DFT results

Compound & Space group & System & Method & Remark & Result & measured \\
\hline
LiTlI$_{2}$ & Cmcm & - & DD-r2SCANH & - & computed VBM–CBM gap 4.47 eV & - \\
Zr$_{3}$NiIn$_{2}$ & P$\bar{3}$m1 & - & r2SCAN & - & DOS near E$_{F}$ (about ±0.2 eV) 0.983 states/eV per atom; spin polarization near E$_{F}$ -20.55 %; largest local magnetic moment (spin contribution) 0.332 Bohr magnetons & - \\
CdInAsS & R3m & - & LDA & doubtful: the gap is so narrow that the bands may be crossed or inverted & computed minimum direct band gap 0.128 eV & - \\
CaTiO3 & Imma & on the lattice of CaSnO3 & GW (G0W0@r2SCAN) & - & computed VBM–CBM gap 3.42 eV & unstrained CaTiO3 (orthorhombic perovskite, Pnma): band gap 3.5 eV \\